Simulation summary

## baddeleyite-type scandium oxyfluoride
r2SCAN meta-GGA results
enthalpy of formation: -4.08 eV/atom

## orthorhombic BaPbY (space group Pnma, orthorhombic)
DFT (PBE) results
enthalpy of formation: -0.44 eV/atom

## monoclinic zirconium pyroarsenate (space group P21/c, monoclinic)
r2SCAN meta-GGA results
enthalpy of formation: -2.05 eV/atom

## monoclinic Co2LiO4 (space group P2/m, monoclinic)
r2SCAN+U results
enthalpy of formation: -1.36 eV/atom

## hexagonal Pt3Ti (space group P63/mmc, hexagonal)
r2SCAN meta-GGA results
enthalpy of formation: -0.91 eV/atom

## CsTc2P2 (space group I4/mmm)
DFT (PBE) results
enthalpy of formation: -0.41 eV/atom

## Heusler Ag2InSc
r2SCAN+rVV10 results
enthalpy of formation: -0.35 eV/atom

## trigonal AuNiSn2 (space group P-3m1, trigonal)
r2SCAN meta-GGA results
enthalpy of formation: -0.20 eV/atom

## PbZn4Sn3O12 (space group R3c)
r2SCAN+rVV10 results
enthalpy of formation: -1.67 eV/atom

## rhombohedral AuIO2Sr2 (space group R-3m, rhombohedral)
r2SCAN meta-GGA results
enthalpy of formation: -2.09 eV/atom

## Ba2Pt (space group Pnma)
r2SCAN meta-GGA results
enthalpy of formation: -0.72 eV/atom

## monoclinic GaGeO5Y (space group C2/c, monoclinic)
r2SCAN meta-GGA results
enthalpy of formation: -2.56 eV/atom

## monoclinic As4CsFO6 (space group C2/m, monoclinic)
HSE06+D3 results
enthalpy of formation: -1.47 eV/atom

## cubic B3BaMo3 (space group Pm-3n, cubic)
r2SCAN meta-GGA results
enthalpy of formation: 0.35 eV/atom

## monoclinic rhodium tribromide (space group C2/m, monoclinic)
r2SCAN+rVV10 results
enthalpy of formation: -0.56 eV/atom
experiment: formation enthalpy = -209.3 kJ/mol (298 K)

## IrB2 (space group P63/mmc)
r2SCAN+rVV10 results
enthalpy of formation: -0.06 eV/atom

## CaYS2 (space group R-3m)
r2SCAN meta-GGA results
enthalpy of formation: -2.35 eV/atom

## β-Mg2P2O7 (space group C2/m)
r2SCAN meta-GGA results
enthalpy of formation: -2.78 eV/atom

## cubic Cs2F6InNa (space group Fm-3m, cubic)
r2SCAN meta-GGA results
enthalpy of formation: -3.02 eV/atom

## monoclinic AlGeNaO4 (space group Pc, monoclinic)
r2SCAN meta-GGA results
enthalpy of formation: -2.42 eV/atom

## La4NiN (space group Cmcm)
r2SCAN meta-GGA results
enthalpy of formation: -0.57 eV/atom

## monoclinic Ag10CdSb (space group C2/m, monoclinic)
r2SCAN meta-GGA results
enthalpy of formation: 0.01 eV/atom

## hexagonal GaPt (space group P63/mmc, hexagonal)
r2SCAN meta-GGA results
enthalpy of formation: -0.71 eV/atom
experiment: GaPt (P213): formation enthalpy = -114.6 kJ/mol (298 K, direct synthesis calorimetry)

## orthorhombic CaCsF7Zr (space group Cmcm, orthorhombic)
PBE0 results
enthalpy of formation: -3.86 eV/atom

## rhombohedral As2S6Ti3 (space group R-3m, rhombohedral)
r2SCAN meta-GGA results
enthalpy of formation: -1.22 eV/atom

## tetragonal AgInTe4Zn2 (space group I-42m, tetragonal)
r2SCAN meta-GGA results
enthalpy of formation: -0.46 eV/atom

## Pt9Au3Cd4 (space group Pm)
DFT (PBE) results
enthalpy of formation: -0.15 eV/atom

## monoclinic CClY (space group C2/m, monoclinic)
r2SCAN+rVV10 results
enthalpy of formation: -1.54 eV/atom

## monoclinic ordered Ga0.5Al1.5O3 (space group Cm, monoclinic)
r2SCAN meta-GGA results
enthalpy of formation: -2.99 eV/atom

## tetragonal BaO6PbTi2 (space group P4mm, tetragonal)
r2SCAN meta-GGA results
enthalpy of formation: -2.98 eV/atom

## Li2SO4 (space group I-42m)
r2SCAN meta-GGA results
enthalpy of formation: -2.04 eV/atom
experiment: Li2SO4 (monoclinic, P21/c): formation enthalpy = -1436 kJ/mol

## Ruddlesden–Popper La2Na2O10Ti3
r2SCAN meta-GGA results
enthalpy of formation: -3.29 eV/atom